First-principles data

Q: What does PBEsol give for a (11$\bar{2}$0) slab of trigonal GeSi$_{3}$ [#156] (hydrogen-terminated film, 7.7 Å thick)?
A: The electron affinity is 3.24 eV.

Task: estimate the PBEsol result for the (0001) surface of EuCd2As2 [P-3m1] (14.2 Å film).
Answer: net moment 1.40 μB per atom

Task: estimate the r2SCAN result for a (110) slab of monoclinic FeNiP$_{4}$ [#10] (10.0 Å thick layer) (remark: doubtful).
Answer: work function 5.16 eV

Task: estimate the LDA result for TiGaO3 [R3c].
Answer: density of states within about 0.4 eV of the Fermi level 0.564 states/eV per atom, spin polarisation near the Fermi level 74.33 % and largest spin moment on one atom 0.737 μB

Q: What does PBE give for the (010) surface of Si2CGe [Cm] (5.2 Å film)?
A: The work function is 4.51 eV.

Task: estimate the r2SCAN result for a C substitutional on N (next to 1 Nb and 5 Ti) in orthorhombic Ti$_{3}$NbN$_{4}$ [#65] (C doping level: 12.5%).
Answer: lattice constant a 6.087 Å, lattice constant b 8.601 Å, lattice constant c 3.032 Å, mean distance from the doped site to its 6 nearest neighbours 2.115 Å and change in volume per atom 0.772 %

As measured, the (111) surface of Cu2O (Pn-3m) has an ionisation energy of 5.54 eV (cuprite, simple cubic, (111) face, 300 K, photoemission with 6 eV laser light).
Task: estimate the HSE06 result for a (111) slab of cuprite Cu$_{2}$O (4.9 Å thick layer).
Answer: ionization potential 5.98 eV

Q: What does PET-OMAD-S (machine-learned potential) give for a two-dimensional structure of rhombohedral SnZnSe$_{2}$ [#160] (layer count 1) (remark: doubtful: it includes the strain energy of another functional's geometry)?
A: The energy of formation is -0.38 eV per atom.

Q: What does PBE give for a Cd substitutional on Zn in orthorhombic TaZnB$_{4}$ [#47] (substituted fraction x = 1/4)?
A: The density of states within about 0.4 eV of the Fermi level is 0.185 states/eV per atom.

Q: What does r2SCAN give for a (110) slab of tetragonal Ru$_{2}$PtNi [#99] (5.7 Å thick layer) (remark: doubtful: it includes the strain energy of another functional's geometry)?
A: The surface energy is 2.71 J/m².

Task: estimate the MACE-MPA-0+D3(BJ) (machine-learned potential) result for LaYTaNbO8 [C2].
Answer: energy of formation -3.39 eV per atom

Task: estimate the RPBE result for B1 SiC (remark: doubtful).
Answer: density of states within about 0.4 eV of the Fermi level 0.149 states/eV per atom

Task: estimate the PBE+D3(BJ) result for triclinic SbI$_{3}$Cl$_{3}$F$_{5}$ [#1] (remark: doubtful: the cell and its end members may not have kept one structure).
Answer: energy of mixing from SbI3Cl8 and SbI3F8 in the P-1 structure 40.90 meV/atom

Task: estimate the rVV10 result for a (001)-oriented slab of PdGe (t ≈ 10 Å, outermost Ge atoms replaced with Si) (remark: doubtful).
Answer: density of states within about 0.2 eV of the Fermi level 0.553 states/eV per atom

Task: estimate the PBEsol result for Pd2TeSeS2 [Pc].
Answer: mean distance from Se to its 3 nearest neighbours 2.394 Å and mean distance from Te to its 3 nearest neighbours 2.523 Å

Q: What does MS2 give for an O substitutional on H (2-fold site) in tetragonal K$_{2}$MgH$_{4}$ [#139] (doped with 5% oxygen and biaxially strained by +3.6% in the (001) plane)?
A: The net spin moment of the cell is 1 μB and the largest spin moment on one atom is 0.395 μB.